Simulation summary

Compound; Symmetry; experimental value; Functional; Result
LiVPO4; Cmcm; -; r²SCAN+U; "mean phonon frequency (Li) 379 cm-1; mean phonon frequency (V) 253 cm-1; mean phonon frequency (P) 647 cm-1; mean phonon frequency (O) 521 cm-1"
Ag₂GaBO₄; #82; -; DFT (r2SCAN); "mean phonon frequency (Ag) 85 cm-1; mean phonon frequency (Ga) 244 cm-1; mean phonon frequency (B) 762 cm-1; mean phonon frequency (O) 484 cm-1"
LaAlSi₂; #164; -; DFT (r2SCAN); "mean phonon frequency (La) 109 cm-1; mean phonon frequency (Al) 253 cm-1; mean phonon frequency (Si) 264 cm-1"
Sr₂CoRhO₆; #12; -; r²SCAN+U; "mean phonon frequency (Sr) 125 cm-1; mean phonon frequency (Co) 219 cm-1; mean phonon frequency (Rh) 267 cm-1; mean phonon frequency (O) 377 cm-1"
V3B2; P4/mbm; -; DFT (r2SCAN); "mean phonon frequency (V) 306 cm-1; mean phonon frequency (B) 593 cm-1"
MgCoPdO₄; #74; -; r²SCAN+U; "mean phonon frequency 375 cm-1; Debye temperature of the mean phonon frequency 719 K; widest phonon gap 0 cm-1; zero point energy 69.7 meV/atom; isochoric specific heat at 298 K 0.517 J/(g K)"
Cs₂Ag₂TiS₄; #132; -; r²SCAN+rVV10; "mean phonon frequency (Cs) 60 cm-1; mean phonon frequency (Ag) 81 cm-1; mean phonon frequency (Ti) 288 cm-1; mean phonon frequency (S) 230 cm-1"
LiLa₂FeO₆; #148; -; r²SCAN+U; "mean phonon frequency (Li) 396 cm-1; mean phonon frequency (La) 123 cm-1; mean phonon frequency (Fe) 354 cm-1; mean phonon frequency (O) 393 cm-1"
GaAl4Sb5; Imm2; -; r²SCAN+rVV10; "mean phonon frequency (Ga) 162 cm-1; mean phonon frequency (Al) 280 cm-1; mean phonon frequency (Sb) 123 cm-1"
Ba₂HfVO₆; #139; -; r²SCAN+U; "mean phonon frequency (Ba) 116 cm-1; mean phonon frequency (Hf) 159 cm-1; mean phonon frequency (V) 299 cm-1; mean phonon frequency (O) 386 cm-1"
Ga₂TeSe₂; #109; -; r²SCAN+rVV10; "mean phonon frequency (Ga) 173 cm-1; mean phonon frequency (Te) 92 cm-1; mean phonon frequency (Se) 157 cm-1"
Ta₂Pt₃S₈; #55; -; DFT (r2SCAN); "mean phonon frequency (Pt) 128 cm-1; mean phonon frequency (Ta) 150 cm-1; mean phonon frequency (S) 301 cm-1"
perovskite cesium calcium fluoride; -; -; DFT (r2SCAN); "mean phonon frequency (Cs) 67 cm-1; mean phonon frequency (Ca) 245 cm-1; mean phonon frequency (F) 215 cm-1"
B2 IrAl; -; -; DFT (r2SCAN); "mean phonon frequency (Ir) 139 cm-1; mean phonon frequency (Al) 325 cm-1"
4Ha-tantalum diselenide; -; TaSe2 (1T, commensurate CDW (star-of-David), triclinic AC stacking, P-1): Debye temperature 206 K (single crystal, calorimetric, specific heat); r²SCAN+rVV10; "mean phonon frequency 163 cm-1; Debye temperature of the mean phonon frequency 313 K; widest phonon gap 9 cm-1; zero point energy 30.3 meV/atom; isochoric specific heat at 298 K 0.208 J/(g K)"
LaBN₂; #2; -; DFT (r2SCAN); "mean phonon frequency (La) 133 cm-1; mean phonon frequency (B) 820 cm-1; mean phonon frequency (N) 548 cm-1"
CuGeF₆; #2; -; DFT (r2SCAN); "mean phonon frequency (Cu) 209 cm-1; mean phonon frequency (Ge) 309 cm-1; mean phonon frequency (F) 334 cm-1"
K₅CuSb₂; #166; -; r²SCAN+rVV10; "mean phonon frequency (K) 96 cm-1; mean phonon frequency (Cu) 120 cm-1; mean phonon frequency (Sb) 83 cm-1"
magnesium dititanate; #63; -; DFT (r2SCAN); "mean phonon frequency (Mg) 298 cm-1; mean phonon frequency (Ti) 358 cm-1; mean phonon frequency (O) 439 cm-1"
AgCuPtO₄; #12; -; DFT (r2SCAN); "mean phonon frequency (Ag) 111 cm-1; mean phonon frequency (Cu) 243 cm-1; mean phonon frequency (Pt) 193 cm-1; mean phonon frequency (O) 459 cm-1"
Nb₄CoP; #124; -; DFT (r2SCAN); "mean phonon frequency (Nb) 168 cm-1; mean phonon frequency (Co) 220 cm-1; mean phonon frequency (P) 302 cm-1"
RbYS₄; #125; -; DFT (r2SCAN); "mean phonon frequency (Rb) 75 cm-1; mean phonon frequency (Y) 150 cm-1; mean phonon frequency (S) 237 cm-1"
FeTi3S6; P-31c; -; DFT (r2SCAN); "mean phonon frequency (Fe) 114 cm-1; mean phonon frequency (Ti) 197 cm-1; mean phonon frequency (S) 255 cm-1"
RbTbSe2; R-3m; -; r²SCAN+rVV10; "mean phonon frequency (Rb) 83 cm-1; mean phonon frequency (Tb) 103 cm-1; mean phonon frequency (Se) 133 cm-1"
BaPd; Cmcm; -; DFT (r2SCAN); "mean phonon frequency 73 cm-1; Debye temperature of the mean phonon frequency 140 K; widest phonon gap 0 cm-1; zero point energy 13.6 meV/atom; isochoric specific heat at 298 K 0.202 J/(g K)"
W₆PCl₁₇; #5; -; r²SCAN+U+rVV10; "mean phonon frequency (W) 128 cm-1; mean phonon frequency (P) 352 cm-1; mean phonon frequency (Cl) 211 cm-1"
Ba₂ScInS₅; #36; -; r²SCAN+rVV10; "mean phonon frequency (Ba) 92 cm-1; mean phonon frequency (Sc) 198 cm-1; mean phonon frequency (In) 126 cm-1; mean phonon frequency (S) 220 cm-1"
tantalum triselenide; #11; -; r²SCAN+rVV10; "mean phonon frequency (Ta) 139 cm-1; mean phonon frequency (Se) 168 cm-1"
Fe-langasite Sr₃Fe₃SbSi₂O₁₄; -; -; r²SCAN+U; "mean phonon frequency (Sr) 126 cm-1; mean phonon frequency (Fe) 271 cm-1; mean phonon frequency (Sb) 235 cm-1; mean phonon frequency (Si) 578 cm-1; mean phonon frequency (O) 454 cm-1"
K₂Cd(SeCN)₄·2H₂O; #15; -; r²SCAN+rVV10; "mean phonon frequency (K) 113 cm-1; mean phonon frequency (Cd) 95 cm-1; mean phonon frequency (C) 704 cm-1; mean phonon frequency (O) 360 cm-1; mean phonon frequency (N) 512 cm-1; mean phonon frequency (H) 1655 cm-1"
Zr2SeS3; C2/m; -; r²SCAN+rVV10; "mean phonon frequency (Zr) 152 cm-1; mean phonon frequency (Se) 150 cm-1; mean phonon frequency (S) 249 cm-1"
TmZn₂; #74; -; DFT (r2SCAN); "mean phonon frequency (Tm) 89 cm-1; mean phonon frequency (Zn) 143 cm-1"